Simulation summary

1. Sn2SiGeO8 [#6]: SevenNet-0 (machine-learned potential) formation energy from the elements -1.83 eV/atom
2. NiCuAl3 [P3m1]: GGA-PBE formation energy from the elements -0.43 eV/atom
3. Hg2AlIn3Te8 [C2]: MACE-MPA-0+D3(BJ) (machine-learned potential) formation energy from the elements -0.26 eV/atom
4. CuNiZn2Al8 [#89]: GGA-PBEsol formation energy from the elements -0.16 eV/atom
5. NiSi [#59]: r²SCAN formation energy from the elements -0.42 eV/atom [observed: NiSi (Pnma): formation enthalpy = -86.3 kJ/mol]
6. In2Ga3N2As3 [#44]: LDA (remark: doubtful: it includes the strain energy of another functional's geometry) formation energy from the elements -0.14 eV/atom
7. Zn2SnGeN4 [#7]: GGA-PBEsol formation energy from the elements -0.18 eV/atom
8. Li2MnFeO4 [#25]: GGA-PBEsol formation energy from the elements -1.75 eV/atom
9. Y2Ge2O7 [#12]: GGA-PBEsol formation energy from the elements -2.71 eV/atom
10. Sc4InN5 [#87]: GGA-PBEsol formation energy from the elements -1.60 eV/atom
11. Ru2Fe4CoNi5 [I4mm]: GGA-PBE (remark: doubtful: it includes the strain energy of another functional's geometry) formation energy from the elements 0.03 eV/atom
12. LuTaO4 [#7]: GGA-PBE formation energy from the elements -3.26 eV/atom
13. ZnAl3C3 [R3m]: r²SCAN (remark: doubtful: it includes the strain energy of another functional's geometry) formation energy from the elements 0.05 eV/atom
14. MgS2 [#166]: vdW-DF-cx (remark: doubtful: it includes the strain energy of another functional's geometry) formation energy from the elements -1.03 eV/atom
15. NaScHgCd [P4mm]: LDA (remark: doubtful: it includes the strain energy of another functional's geometry) formation energy from the elements -0.27 eV/atom
16. 1T-CrTe2 [#164], isolated sheet, layer number N = 1: rev-vdW-DF2 formation energy from the elements -0.03 eV/atom
17. CdHgSTe [#25]: r²SCAN (remark: doubtful: it includes the strain energy of another functional's geometry) formation energy from the elements -0.43 eV/atom
18. Fe2Sc3InS8 [#166]: GGA-PBE formation energy from the elements -1.18 eV/atom
19. TiSiCSn [P3m1]: GGA-PBEsol (remark: doubtful: it includes the strain energy of another functional's geometry) formation energy from the elements 0.65 eV/atom
20. zinc-blende GaP [F-43m]: GGA-PBE formation energy from the elements -0.42 eV/atom [observed: formation enthalpy = -0.5203 eV/atom (zincblende, 298.15 K)]
21. TaMoS4 [#12], isolated sheet, layer number N = 1: PET-MAD-S 1.6 (machine-learned potential) (remark: doubtful: it includes the strain energy of another functional's geometry) formation energy from the elements -1.11 eV/atom
22. Li3La3Si4 [Amm2]: MACE-MPA-0 (machine-learned potential) formation energy from the elements -0.24 eV/atom
23. Al3GaO6 [#146]: GGA-PBE (remark: doubtful: it includes the strain energy of another functional's geometry) formation energy from the elements -2.67 eV/atom
24. GeSiO4 [C2221]: PBE+D3(BJ) (remark: doubtful: it includes the strain energy of another functional's geometry) formation energy from the elements -2.17 eV/atom